First-principles data

We ran r2SCAN+SOC on hexagonal Al3TiHf2 [#194] (remark: doubtful: it includes the strain energy of another functional's geometry) and found that its formation energy is -0.43 eV atom⁻¹. When MgAgP [F-43m] is calculated with r²SCAN, the formation energy is -0.40 eV atom⁻¹. When Hf3AlN [Cmcm] is calculated with PET-OMAD-S (machine-learned potential), the formation energy is -1.04 eV atom⁻¹. When tetragonal Ir4RuY5 [#123] is calculated with MACE-MPA-0 (machine-learned potential), the formation energy is -0.69 eV atom⁻¹. We ran optPBE-vdW on Co7CuAg2 [Amm2] (remark: doubtful: it includes the strain energy of another functional's geometry) and found that its formation energy is 0.22 eV atom⁻¹. We ran PET-OMat-S (machine-learned potential) on Zr3Ti5Au2Ag2 [Imm2] and found that its formation energy is -0.22 eV atom⁻¹. We ran TM on chalcopyrite InCuS2 [#122] (remark: doubtful: it includes the strain energy of another functional's geometry) and found that its formation energy is -0.47 eV atom⁻¹. In experiments on it, the formation enthalpy is -221.7 kJ/mol. When rhombohedral HfSc2Mg [#166] is calculated with r²SCAN, the formation energy is 0.01 eV atom⁻¹. When Cu4TiTe4 [I-42m] is calculated with PET-OMat-S (machine-learned potential), the formation energy is -0.29 eV atom⁻¹. We ran LDA on rhombohedral In3MgCa2Sr2 [#160] (remark: doubtful: it includes the strain energy of another functional's geometry) and found that its formation energy is -0.45 eV atom⁻¹. We ran LDA on tetragonal Al5Ni4Ru [#123] (remark: doubtful: it includes the strain energy of another functional's geometry) and found that its formation energy is -0.70 eV atom⁻¹. When rhombohedral Ag6AsPO6 [#146] is calculated with r²SCAN, the formation energy is -0.82 eV atom⁻¹. When a sheet of PbCdSn2S4 [Pm] (1 layer) is calculated with r2SCAN+rVV10, the formation energy is -0.54 eV atom⁻¹. When tetragonal AlAg2 [#129] is calculated with PET-OMAD-S (machine-learned potential), the formation energy is -0.03 eV atom⁻¹. We ran PBEsol on cubic CoU [#199] and found that its formation energy is -0.26 eV atom⁻¹. We ran r²SCAN on orthorhombic AuPt8 [#71] and found that its formation energy is 0.02 eV atom⁻¹.